As measured, Li2WO4 (R-3) has an optical gap of 4.1 eV (direct-transition Tauc fit, Kubelka-Munk Tauc plot). We ran PBE0 on phenacite-type lithium tungstate and found that its calculated band gap is 7.67 eV.
We ran r2SCAN on ZnIn15O24 (R-3, no. 148) and found that its volume is 13.0 Å³/atom.
When Na2Ba3Ca5B6N12 (P-1) (pH: 7) is calculated with a Pourbaix diagram (r2SCAN, with tabulated energies of ions and oxides), the driving force to decompose in water at pH 7 and 1.23 V is 3.16 eV per atom, the share of its atoms other than O and H that dissolve or leave as gas at pH 7 and 1.23 V is 100 % and the volume of the solids with oxygen that it turns into at pH 7 and 1.23 V, over its own is 0.0.
When ScFeB2 (Pnma, no. 62) is calculated with r2SCAN, the formation energy is -0.59 eV/atom.
When CsGdO2 (P63/mmc, no. 194) is calculated with r2SCAN+rVV10, the density is 7.12 g/cm³, the energy above competing phases is -72 meV/atom and the cohesive energy is 5.58 eV/atom.
We ran r2SCAN+rVV10 on the (101) surface of Na2AgAs (Pnma, no. 62) and found that its surface energy is 0.48 J/m2.
When Tl4Sr8AlNb10ReO40 (P4/m, no. 83) is calculated with r2SCAN, the electron mass in the lightest direction is 0.94 mₑ, the electrons' distance to the next band at their edge is 0.72 eV, the electrons' least distance to the next band, among the states near their edge is 0.61 eV, the distance from the electrons' edge to the other spin's is 0.00 eV, the hole mass in the lightest direction is 5.18 mₑ and the holes' distance to the next band at their edge is 0.00 eV.
When Na8GaAl4HSi6BO26F (P1, no. 1) is calculated with HSE06, the calculated least direct gap is 5.02 eV and the calculated band gap with spin-orbit coupling is 5.02 eV.
We ran r2SCAN on the (211) surface of Pb16HgZr15O48 (P1, no. 1) and found that its surface energy is 1.02 J/m2.
We ran r2SCAN on the (001) surface of SrCu2GeSe4 (I-42m, no. 121) (remark: may be polar) and found that its surface energy is 0.67 J/m2.
We ran r2SCAN on Na5AuO3 (Ibam, no. 72) and found that its bulk modulus is 54 GPa.
When RbPd2Sb2 (C2/m, no. 12) is calculated with r2SCAN+rVV10, the formation energy is -0.51 eV/atom.
When NaZn3InTe5 (P213, no. 198) is calculated with HSE06, the calculated band gap is 1.76 eV.
We ran a learned potential, on a structure that the potential relaxed and DFT didn't on Sc9Ti2Ta2C11 (P-1, no. 2) and found that its volume by a learned potential, on a structure that it relaxed and DFT didn't is 13.15 Å³ per atom, its formation energy by a learned potential, on a structure that it relaxed and DFT didn't is -0.678 eV per atom and its energy above rivals by a learned potential, on a structure that it relaxed and DFT didn't is 70 meV per atom.
We ran r2SCAN on Na5InO4 (Pmmn, no. 59) and found that its volume is 15.2 Å³/atom.
We ran r2SCAN+U on Cu4NiMn7O16 (C2221, no. 20) (remark: the magnetic order is undecided) and found that its largest atomic moment is 3.47 μB, its magnetisation is 0.85 T, its size of the spin polarisation at Fermi level is 100 % and its lead of parallel spins over the best other order is -9 meV per magnetic atom.
When La4O4SeS2 (Amm2, no. 38) is calculated with r2SCAN+rVV10, the density is 5.68 g/cm³, the energy above competing phases is 4 meV/atom and the cohesive energy is 6.56 eV/atom.
We ran r2SCAN on silver antimonate (Pnn2, no. 34) and found that its density is 6.70 g/cm³, its energy above competing phases is 44 meV/atom and its cohesive energy is 3.86 eV/atom.
When LaMoSbO6 (P-1) is calculated with r2SCAN, the net magnetic moment is 0.00 μB/atom.
When the (100) surface of B3AsP2 (Cmc21, no. 36) is calculated with r2SCAN+rVV10, the surface energy is 1.74 J/m2.
We ran r2SCAN on Sc3MgCu4 (Im-3m, no. 229) and found that its shear modulus is 41 GPa and its Young's modulus is 108 GPa.
We ran r2SCAN, against HSE06's band edges on interstitial H in ZnBe2Se3 (Cc) and found that its defect's donor level, below the conduction-band bottom is 1.96 eV, its defect's deepest level, from the nearer band edge is 1.57 eV, its defect's acceptor level, above the valence-band top is 1.57 eV and its formation energy of interstitial H⁺ at the valence-band top is 0.98 eV.
We ran r2SCAN on Lu2Cu3AlS6 (P31m, no. 157) and found that its calculated least direct gap is 1.52 eV.
We ran r2SCAN+rVV10 on RbMnAs (P4/nmm, no. 129) and found that its net magnetic moment is 0.00 μB/atom.